DFT results

Task: estimate the DFT-r2SCAN result for Ga2SiO5 [P321].
Answer: cell volume per atom 11.7 A^3/atom

Q: What does DFT-r2SCAN give for Ga2 O3 Si1 [P21, no. 4]?
A: The cell volume per atom is 14.4 A^3/atom.

Q: What does DFT-r2SCAN give for Al2 Nb1 Ti2 [Immm, no. 71]?
A: The cell volume per atom is 16.6 A^3/atom.

Task: estimate the DFT-r2SCAN result for Fe2PdAg [P4/nmm].
Answer: cell volume per atom 14.1 A^3/atom

Q: What does DFT-r2SCAN give for La3ZrN4 [P63/mmc]?
A: The cell volume per atom is 16.3 A^3/atom.

Task: estimate the DFT-r2SCAN result for Cu8Bi [P-3].
Answer: cell volume per atom 14.3 A^3/atom

Q: What does DFT-r2SCAN give for Li4NbO5 [P1]?
A: The cell volume per atom is 9.4 A^3/atom.

Q: What does DFT-r2SCAN give for C4 La2 Ni1 Pt2 Sc1 [P21/c, no. 14]?
A: The cell volume per atom is 15.9 A^3/atom.

Task: estimate the DFT-r2SCAN result for Ba2Cu5O10 [P2/m].
Answer: cell volume per atom 15.6 A^3/atom

Q: What does r²SCANh give for CaCl2 [Fm-3m]?
A: The cell volume per atom is 25.1 A^3/atom.
Experiment gives CaCl2 (Pnnm) a volume of 28.09 Å³/atom (diffraction).

Q: What does r²SCAN+U give for Mo1 O5 V2 [C2/m, no. 12]?
A: The cell volume per atom is 11.5 A^3/atom.

Q: What does DFT-r2SCAN give for MnNi4Al6 [Immm]?
A: The cell volume per atom is 12.8 A^3/atom.